{"formula": "monoclinic C2I4O2Pt2", "sg": "C2/c, no. 15", "case": "external pressure of 6 GPa", "xc": "r²SCAN+D3(BJ)", "volume [Å³/atom]": 22.3}
{"formula": "Ir6NiRu", "sg": "Cmmm", "case": "-1.2% biaxial strain in the (001) plane", "xc": "MACE-MPA-0 (machine-learned potential)", "volume [Å³/atom]": 13.8}
{"formula": "rhombohedral zinc silicon nitride", "sg": "R3m, no. 160", "xc": "PBEsol", "volume [Å³/atom]": 10.5}
{"formula": "cubic Pt6ZnMg", "sg": "Fm-3m, no. 225", "case": "(111)-plane biaxial strain: -2.4%", "xc": "PBEsol", "volume [Å³/atom]": 14.3}
{"formula": "triclinic HgCdMg4S6", "sg": "P1, no. 1", "xc": "B3LYP", "volume [Å³/atom]": 24.3}
{"formula": "tetragonal Ta7Hf", "sg": "P4/mmm, no. 123", "xc": "PBEsol", "volume [Å³/atom]": 18.1}
{"formula": "orthorhombic NiCrW", "sg": "Imma, no. 74", "case": "(010)-plane biaxial strain: -2%", "xc": "PBEsol", "volume [Å³/atom]": 12.0}
{"formula": "monoclinic Bi2GaMgPd8Mn4", "sg": "C2/m, no. 12", "xc": "HSE06", "volume [Å³/atom]": 16.7}
{"formula": "orthorhombic La2NaO3H", "sg": "Immm, no. 71", "xc": "PBEsol", "volume [Å³/atom]": 13.5}
{"formula": "TaNbN", "sg": "P4/nmm", "xc": "LAK", "volume [Å³/atom]": 13.5}
{"formula": "tetragonal sodium hexafluoroaluminate", "sg": "I4/mmm, no. 139", "case": "external pressure of 20 GPa", "xc": "MS-PBEl", "volume [Å³/atom]": 11.4, "measured": "Na3AlF6 (P21/c) at ambient pressure: volume = 11.72 Å³/atom (diffraction)"}
{"formula": "cubic CdRuBa2O6", "sg": "Fm-3m, no. 225", "xc": "r2SCAN", "volume [Å³/atom]": 14.3}